Simulation summary

formula, symmetry, system, experiment, theory, result
Mn3Pt20P6, Fm-3m, -, -, GGA-PBE, enthalpy of formation -0.26 eV atom⁻¹
double perovskite Ca2TiSiO6, -, -1.2% uniaxial strain along [001], -, GGA-PBE, crystal density 4.016 g/cm3; avg. NN distance rNN 1.971 Å; d_min(Ti–first shell) 1.926 Å; distance from Ti to its farthest first-shell neighbor 1.955 Å; mean strain normal to the load axis 0.328 %
InGaSb2, P3m1, -1% biaxial strain in the (10-10) plane, "unstrained Ga0.5In0.5Sb (alloy, F-43m): band gap 0.34 eV", GGA-PBEsol, calculated band gap 0.00 eV
rhombohedral YOF, -, -2.4% biaxial strain in the (0001) plane, -, GGA-PBE, electron effective mass m* 1.31 m₀
Mg3PdCo8, P-4m2, -, -, GGA-PBEsol, crystal density 7.187 g/cm3; avg. NN distance rNN 2.491 Å; a-axis lattice constant 4.738 Å; c-axis lattice parameter 6.699 Å; average distance from the Co site to its first coordination shell 2.500 Å
Sr2ZrRuO6, I4/m, +1.5% uniaxial strain along [100], -, GGA-PBE, average volume per atom 13.3 Å3/atom
ScTaInC, P-3m1, P3m1 order with 0% unlike pairs, -, PET-MAD-S 1.6 (machine-learned potential), average volume per atom 16.8 Å3/atom
CdZn5Se6, P3m1, on the lattice of CdZn5S6, -, Stillinger-Weber (force field), elastic stiffness coefficient c44 53.94 GPa
Sr3MgNb2O9, P-3m1, -, -, RPBE, electron effective mass m* 0.70 m₀
RbTaO3, Amm2, -, -, GGA-PBE, calculated band gap 2.41 eV
MgCd2ZnSe4, I-4, +2.4% biaxial strain in the (001) plane, -, GGA-PBE, a-axis lattice constant 6.176 Å; c-axis lattice parameter 11.65 Å; crystal density 4.710 g/cm3; avg. NN distance rNN 2.567 Å; d_min(Mg–first shell) 2.604 Å; distance from Mg to its farthest first-shell neighbor 2.604 Å
RuO2, I4_1/amd, -, RuO2 (P42/mnm): volume 10.46 Å³/atom (diffraction), MACE-MPA-0 (machine-learned potential), average volume per atom 12.5 Å3/atom